[AM05] GaS (space group Pnnm), (100) surface, 10.4 Å film: calculated minimum vertical band gap = 1.700 eV [measured: bulk GaS (P63/mmc): smallest direct gap 3.05 eV]
[PET-MAD-S 1.6 (machine-learned potential)] tetragonal ordered LaIr2Si1.75Ge0.25 (space group I-42m): cell volume per atom = 17.7 Å3/atom